Calculated properties

orthorhombic cadmium orthostannate | optB88-vdW | E$_{f}$: -1.52 eV/atom
A15 Nb$_{3}$Ir | rev-vdW-DF2 | E$_{f}$: -0.42 eV/atom
orthorhombic yttrium tritelluride (Cmcm) | r2SCAN0 | E$_{f}$: -1.11 eV/atom
monoclinic SrHI$_{3}$O$_{9}$ (P2$_{1}$/c) | HSE06, corrected for spin-orbit coupling | E$_{f}$: -0.77 eV/atom
orthorhombic iridium monosilicide | vdW-DF2 | E$_{f}$: -0.47 eV/atom [experiment: formation enthalpy -129 kJ/mol, or -0.667 eV per atom]
L12 Pd3Sn (Pm-3m) | vdW-DF3-opt2 | E$_{f}$: -0.51 eV/atom
omega-tungsten diboride | PBE0 | E$_{f}$: -0.33 eV/atom
orthorhombic potassium copper thorium sulfide (K$_{3}$Cu$_{3}$Th$_{2}$S$_{7}$) (Cmcm) | HSEsol | E$_{f}$: -1.51 eV/atom
NaCrSi$_{2}$O$_{6}$ pyroxene | r2SCAN+rVV10 | E$_{f}$: -2.82 eV/atom
orthorhombic BaV$_{2}$O$_{6}$·H$_{2}$O (P2$_{1}$2$_{1}$2$_{1}$) | DFT-PBEsol | E$_{f}$: -2.28 eV/atom
hydroxyl topaz (Al$_{2}$SiO$_{4}$(OH)$_{2}$) (Pnma) | RPBE | E$_{f}$: -2.19 eV/atom
beta-Bi$_{2}$Mo$_{2}$O$_{9}$ | r2SCAN0 | E$_{f}$: -1.76 eV/atom